First-principles data

Sr2AlGeAs (P21/m); HISS; theoretical minimum direct band gap 1.214 eV; orientationally averaged effective hole mass (harmonic average) 0.226 m0
Zr2CrN3 (Immm, no. 71); optPBE-vdW; electronic density of states near the Fermi level (within about 0.2 eV) 0.309 states/eV per atom; spin polarisation in the vicinity of the Fermi level -19.41 %; maximum spin magnetic moment on a single atom 2.514 μB
NiBiTe (P3m1, no. 156), Sb_Bi, 1 in 9; PBEsol; electronic density of states near the Fermi level (within about 0.4 eV) 0.471 states/eV per atom
Fe5Co6Ga (Immm, no. 71); r2SCAN; electronic density of states near the Fermi level (within about 0.4 eV) 0.295 states/eV per atom; spin polarisation in the vicinity of the Fermi level -4.45 %; maximum spin magnetic moment on a single atom 3.055 μB
fluorite-type PtSn2, Fe_Pt, 1 in 8; r2SCAN+SOC (remark: doubtful); electronic density of states near the Fermi level (within about 0.4 eV) 0.309 states/eV per atom
KNa2YBr5Cl (P1); vdW-DF-C09 (remark: doubtful: it includes the strain energy of another functional's geometry); ΔE_mix vs. R3 KNa2YCl6 and R3 KNa2YBr6 -1.450 meV per atom
Pt2Sn3 (P6_3/mmc, no. 194); optB88-vdW; electronic density of states near the Fermi level (within about 0.4 eV) 0.340 states/eV per atom
HfZrAg (P4/mmm, no. 123), (1 1 0) face, 9.0 Å film; MS0; vacuum work function 3.70 eV
MgScCu2 (P6_3/mmc, no. 194); PET-OMat-S (machine-learned potential); formation enthalpy -0.20 eV/atom
Ba4GaTaO8 (Cmmm, no. 65); r2SCAN; a-axis length 5.760 Å; lattice constant b 13.25 Å; cell length c 5.750 Å
Cu2CdSiS3Se (Cm), (010) surface, 3.9 Å film; r2SCAN; surface energy σ 0.52 J m-2
ordered Mg0.5Zn0.5SnAs2 (I-4, no. 82), S_As, 1 in 16; HSE06 (remark: doubtful: it includes the strain energy of another functional's geometry); energy of substitution 0.20 eV
La3Ag4Sn2Ge2 (C2/m, no. 12), (1 1 0) face, 12.9 Å film; r2SCAN+SOC; electronic density of states near the Fermi level (within about 0.2 eV) 0.552 states/eV per atom
Ga2TaSbO8 (Cmmm, no. 65), Vac_Ga⁰, 24-atom cell; MGGAC; net μ_spin per cell 3 μB; maximum spin magnetic moment on a single atom 0.732 μB
SnPt4Se10 (P-3m1, no. 164), S_Se (site 5 of 5), 10% S; optB88-vdW; electronic density of states near the Fermi level (within about 0.4 eV) 0.186 states/eV per atom
YScGe2 (Pmc2_1, no. 26); HSE12; theoretical VBM–CBM gap 0.00 eV
Sc2Zn2Sn (P4/mbm, no. 127), Vac_Sn⁰, 30-atom cell; mBEEF; electronic density of states near the Fermi level (within about 0.4 eV) 0.563 states/eV per atom
ZrIrCoZn (F-43m, no. 216), Fe_Ir, 1 in 8; r2SCAN (remark: doubtful: a missing or small moment may come from starting with too little spin, or none); electronic density of states near the Fermi level (within about 0.4 eV) 0.316 states/eV per atom
Y4Co3NiSn2 (Cm); HSE06 (remark: doubtful: it includes the strain energy of another functional's geometry); ΔE_mix vs. Cmmm Y2Ni2Sn and Cmmm Y2Co2Sn -43.45 meV per atom
RhPd2Cu5 (Fmmm), Ru substituting for Rh, 1 in 4; r2SCAN; energy of substitution 0.89 eV
Hf2Zr2Al3 (P6/mmm, no. 191); PBEsol; electronic density of states near the Fermi level (within about 0.4 eV) 0.582 states/eV per atom
SrScPt2Zn (I-4m2, no. 119); OFR2; electronic density of states near the Fermi level (within about 0.2 eV) 0.507 states/eV per atom
RbLiZnSe2 (I-4m2), neutral Zn-on-Li antisite, 25-atom cell, from the pure elements; PET-OMat-S (machine-learned potential); formation energy 2.08 eV
Ca3PdGa3Ge2 (P31m, no. 157), Si_Ge, 1 in 6; r2SCAN; energy of substitution 0.38 eV
BaB6 (Pm-3m), (110) surface, 12.0 Å film; vdW-DF3-opt1; vacuum work function 4.81 eV [observed: BaB6 (Pm-3m): work function = 3.5 eV (thermionic)]
BaCuBi (I4_1md, no. 109), (1 0 0) face, 9.4 Å film; PBEsol; vacuum work function 2.90 eV
Sc6CuAuAl4 (I4/mmm); WC; electronic density of states near the Fermi level (within about 0.4 eV) 0.721 states/eV per atom
CdIn4Sb4S (R3m, no. 160), (11-20) face, 6.8 Å film; r2SCAN; conduction band minimum below the vacuum level 4.27 eV
SrNi2ZnF8 (Cmmm, no. 65), (0 1 0) face, 10.5 Å film; r2SCAN+rVV10; maximum spin magnetic moment on a single atom 1.757 μB
FrAlGe (P4/nmm, no. 129), (1 0 1) face, 7.9 Å film; HSE06 (remark: doubtful: it includes the strain energy of another functional's geometry); surface energy σ 0.36 J m-2
Co3PdNi2 (P-6m2, no. 187); PET-OMat-S (machine-learned potential); K0 179 GPa
3R-silver aluminate; PBEsol; cell volume per atom 11.0 Å^3/atom [observed: AgAlO2 (P63/mmc): volume = 11.09 Å³/atom (diffraction)]